Computed values

With r²SCAN, we obtain for FeAl$_{3}$ [Pm$\bar{3}$m] (ε$_{biax}$ = -3.6% in the (110) plane) (remark: doubtful) an electronic density of states near the Fermi level (within about 0.2 eV) of 0.658 states/eV per atom and a mean carrier speed at the Fermi energy of 3.922 10⁵ m/s.
In experiments on TaFePb2O6 (alloy, R3m), the ordered moment is 3.08 μB (for Fe, 10 K, neutron powder diffraction). With GGA-PBE, we obtain for TaFePb$_{2}$O$_{6}$ [P4/mmm] an electronic density of states near the Fermi level (within about 0.2 eV) of 0.229 states/eV per atom, a spin polarization P close to the Fermi level of -53.21 % and a maximum site-projected spin moment of 3.652 μ_B.
With GGA-PBE, we obtain for rock-salt LuS [Fm-3m] an electronic density of states near the Fermi level (within about 0.2 eV) of 0.404 states/eV per atom and a mean carrier speed at the Fermi energy of 9.615 10⁵ m/s.
Calculations on Al$_{2}$CuNi [P4/mmm] (ε$_{biax}$ = +4.5% in the (001) plane) with MS2 yield an electronic density of states near the Fermi level (within about 0.2 eV) of 0.269 states/eV per atom and a mean carrier speed at the Fermi energy of 8.796 10⁵ m/s.